DFT results

Calculations on Sb<sub>2</sub>Se (P-3m1, #164) with rev-vdW-DF2 yield a formation energy per atom of -0.1 eV atom⁻¹. With r²SCAN, we obtain for Sc<sub>3</sub>MgC<sub>4</sub> (Immm, #71) a formation energy per atom of -0.5 eV atom⁻¹. Calculations on ThRu (Cmcm, #63) with r²SCAN yield a formation energy per atom of -0.5 eV atom⁻¹. Experiment gives it a formation enthalpy of -121.8 kJ/mol (orthorhombic, 298 K). Calculations on ScVO3 (Ibca) with r²SCAN+U+rVV10 yield a formation energy per atom of -3.2 eV atom⁻¹. With r²SCAN, we obtain for Mg3HfCu8 (P3m1) a formation energy per atom of -0.1 eV atom⁻¹. With r²SCAN, we obtain for MnP-type WP (Pnma) a formation energy per atom of -0.4 eV atom⁻¹. With r²SCAN, we obtain for Ba<sub>2</sub>Ca<sub>2</sub>As<sub>2</sub>O (I4/mmm, #139) a formation energy per atom of -2.0 eV atom⁻¹. With r²SCAN+rVV10, we obtain for NaTlS<sub>3</sub> (Cm, #8) a formation energy per atom of -0.5 eV atom⁻¹. Calculations on gamma′-trinickel aluminide with revTPSS yield a formation energy per atom of -0.4 eV atom⁻¹. When it is measured, the formation enthalpy is -36.6 kcal/mol (L1_2). Calculations on Ti<sub>2</sub>NbZn (I4/mmm, #139) with r²SCAN yield a formation energy per atom of -0.1 eV atom⁻¹. Calculations on cubic Li3Bi (Fm-3m) with r²SCAN yield a formation energy per atom of -0.6 eV atom⁻¹. Experiment gives it a formation enthalpy of -230 kJ/mol (298 K, thermochemical tables). Calculations on LiAlSi (F-43m) with r²SCAN yield a formation energy per atom of -0.3 eV atom⁻¹. With r²SCAN, we obtain for ordered Hf<sub>0.75</sub>Ti<sub>0.25</sub>C (Cmmm, #65) a formation energy per atom of -1.0 eV atom⁻¹. Calculations on kaolinite Al<sub>2</sub>Si<sub>2</sub>O<sub>5</sub>(OH)<sub>4</sub> with r²SCAN+rVV10 yield a formation energy per atom of -2.5 eV atom⁻¹. In experiments on it, the formation enthalpy is -983.5 kcal/mol (kaolinite). With r²SCAN+U, we obtain for Fe<sub>2</sub>TeO<sub>6</sub> (iron tellurate) (P4<sub>2</sub>/mnm, #136) a formation energy per atom of -1.5 eV atom⁻¹. With r²SCAN, we obtain for MnCo5Ga4 (P4/mmm) a formation energy per atom of -0.2 eV atom⁻¹. With r²SCAN, we obtain for AlAsO<sub>4</sub> (aluminium arsenate) (I4<sub>1</sub>md, #109) a formation energy per atom of -2.2 eV atom⁻¹. Measurements on AlAsO4 (P3121) find a formation enthalpy of -1431.1 kJ/mol, or -2.4721 eV/atom (298.15 K). With r²SCAN+rVV10, we obtain for Ca<sub>4</sub>NH<sub>5</sub> (R-3m, #166) a formation energy per atom of -0.8 eV atom⁻¹. With r²SCAN, we obtain for CuGePSe (Pca2<sub>1</sub>, #29) a formation energy per atom of -0.2 eV atom⁻¹. Calculations on CsLaCdTe3 (Cmcm) with r²SCAN yield a formation energy per atom of -1.4 eV atom⁻¹. Calculations on olivine lithium magnesium phosphate with r²SCAN yield a formation energy per atom of -2.8 eV atom⁻¹. Calculations on rock-salt zirconium mononitride (Fm-3m, #225) with r²SCAN yield a formation energy per atom of -1.9 eV atom⁻¹. In the lab, it shows a formation enthalpy of -87 kcal/mol (298 K). With r²SCAN, we obtain for V2RuB2 (P4/mbm) a formation energy per atom of -0.7 eV atom⁻¹. Calculations on LiCaP<sub>3</sub>O<sub>9</sub> (P-1, #2) with r²SCAN+rVV10 yield a formation energy per atom of -2.7 eV atom⁻¹. Calculations on ScInTe3 (Cmc21) with r²SCANh yield a formation energy per atom of -1.0 eV atom⁻¹. With r²SCAN, we obtain for Ba3Sb2O8 (R-3m) a formation energy per atom of -2.3 eV atom⁻¹. Calculations on RbAg2Br3 (Cmcm) with r²SCAN+rVV10 yield a formation energy per atom of -0.9 eV atom⁻¹. Calculations on elpasolite cesium lithium yttrium chloride (Fm-3m, #225) with r²SCAN+rVV10 yield a formation energy per atom of -2.5 eV atom⁻¹. With r²SCAN+U, we obtain for CaMn<sub>2</sub>SnO<sub>6</sub> (P4<sub>2</sub>/n, #86) a formation energy per atom of -2.3 eV atom⁻¹. Calculations on ZrNb<sub>3</sub>In<sub>2</sub>C<sub>2</sub> (P3m1, #156) with r²SCAN yield a formation energy per atom of -0.6 eV atom⁻¹. With r²SCAN, we obtain for Sr2BiOsO6 (C2/m) a formation energy per atom of -2.0 eV atom⁻¹. With r²SCAN, we obtain for Be<sub>4</sub>SbO<sub>7</sub> (F-43m, #216) a formation energy per atom of -2.3 eV atom⁻¹.